First-principles data

- AgScPBr [R3m], with the lattice vectors of KScPBr: HSE06 calculated direct band gap 2.593 eV
- iron telluride [Cmme]: rev-vdW-DF2 atomic volume 21.8 Å3/atom [expt.: FeTe (P63/mmc): volume 17.67 Å³/atom (diffraction)]
- Zr2SSe3 [P3m1]: PBE+D3(BJ) elastic stiffness constant C33 47.97 GPa, elastic stiffness constant C44 14.26 GPa
- ScInSi2O7 [C2]: PBE CBM effective mass 0.53 m_e
- ZrO2 [P42/nmc], -1.2% biaxial strain in the (001) plane: HSE06@PBE calculated electronic band gap 6.15 eV [expt.: unstrained ZrO2 (tetragonal, P42/nmc): band gap 5.8 eV]
- Ta3Co3Ge2Si [P-6]: SevenNet-l3i5 (machine-learned potential) B_0 187 GPa
- ZnSeO4, sheet: PBEsol ionization potential 7.97 eV
- CoPtPd2Si4 [Pm]: PBEsol shortest bond length from Si to its first coordination sphere 2.307 Å, d_max from Si to its first coordination shell 2.640 Å
- alpha-Sn [Fd-3m]: r2SCAN average DOS within approximately ±0.2 eV of the Fermi level 0.029 states/eV per atom, Voigt–Reuss–Hill shear modulus 25.16 GPa, VRH Young's modulus 63.29 GPa, elastic stiffness constant C11 67.35 GPa, elastic stiffness constant C12 31.59 GPa, elastic stiffness constant C44 31.64 GPa [expt.: C11 69 GPa (cubic, single crystal), C12 29.3 GPa (gray tin, 300 K), C44 36.2 GPa (semiconducting form); Sn (I41/amd): Young's modulus 55 GPa (298 K); Sn (β (tetragonal), I41/amd): shear modulus 20.6 GPa]
- Ga4NPAs2 [I-4], ε_biax = +2% in the (001) plane, all other strains zero: HSE06@PBE calculated electronic band gap 0.90 eV
- ordered Sn0.5Ge0.5Te [Cm], strained +2.4% in shear between [001] and [010]: MACE-MPA-0 (machine-learned potential) total energy per atom referenced to zero strain 1.146 meV atom⁻¹, σ_shear 0.493 GPa
- IrCo5 [Amm2], pressure: 3 GPa: PBEsol calculated electronic band gap 0.00 eV
- HfSSe, free-standing 2D crystal: r2SCAN calculated electronic band gap 1.24 eV
- high quartz (silica), ε_biax = +2.4% in the (0001) plane, all other strains zero: PBE calculated direct band gap 5.514 eV [expt.: unstrained SiO2 (P42/mnm): optical gap 8.75 eV (single crystal, 290 K, optical absorption threshold)]
- SnSi4C3Ge2 [R3m]: PBEsol length of lattice vector a 3.460 Å, unit cell dimension c 44.04 Å, crystallographic density D_x 4.500 g cm⁻³, mean nearest-neighbour distance 2.009 Å, shortest bond length from Sn to its first coordination sphere 2.146 Å, d_max from Sn to its first coordination shell 2.146 Å
- CoAuSn8 [C222]: PBEsol B_0 68 GPa
- Pb2CuTeO6 [I4/m], (001) in-plane biaxial strain of +2%: PBE+U CBM effective mass 1.48 m_e
- ordered Zr0.75Ti0.25Se2 [Pmm2]: SevenNet-0 (machine-learned potential) (remark: doubtful: it relaxed to a cell whose proportions differ from the given one's by over 8%) heat of formation -1.20 eV per atom
- Sn4N4Cl3Br, sheet: HSE06 (remark: doubtful) ionization potential 7.25 eV
- BiAsS3, free-standing 2D crystal: revPBE heat of formation -0.20 eV per atom
- Ti2PdSi3 [C222]: PET-OMat-S (machine-learned potential) heat of formation -0.50 eV per atom
- Pb4SSe3 [Pmm2]: r2SCAN+rVV10 heat of formation -0.70 eV per atom
- rutile hafnium oxide [P42/mnm]: PBE calculated electronic band gap 3.90 eV [expt.: HfO2 (monoclinic, P21/c): band gap 5.7 eV]
- Co6ZnGeC2 [P4/mmm]: MACE-MPA-0 (machine-learned potential) elastic stiffness constant C44 55.66 GPa
- NbZrN2 [P-6m2]: PET-OMAD-S (machine-learned potential) heat of formation -1.64 eV per atom
- ordered Hf0.5Ti0.5TaO4 [C222]: PBEsol crystallographic density D_x 7.684 g cm⁻³, mean nearest-neighbour distance 2.007 Å, length of lattice vector a 5.581 Å, unit-cell edge length b 9.918 Å, unit cell dimension c 5.594 Å, average Ta-site bond length (6 nearest neighbors) 2.006 Å
- SnSi2CGe2 [Cm]: revPBE calculated electronic band gap 0.00 eV
- SrAu2 [P6/mmm], (0001) in-plane biaxial strain of -1.5%: PBE strain perpendicular to the (0001) plane 2.155 %
- Ru6AgNi [P-6m2]: MACE-MPA-0 (machine-learned potential) lowest q = 0 optical phonon frequency ν_opt (minus sign if imaginary) 72.15 cm⁻¹
- Hf5CO4 [R-3m]: PBE average DOS within approximately ±0.2 eV of the Fermi level 0.367 states/eV per atom
- Ca2Mg4SbBi3 [Cm]: PBE hole effective mass (harmonic mean over directions) 0.127 m_e
- ScTaO4 [P21]: GW (G₀W₀@PBE) calculated direct band gap 4.617 eV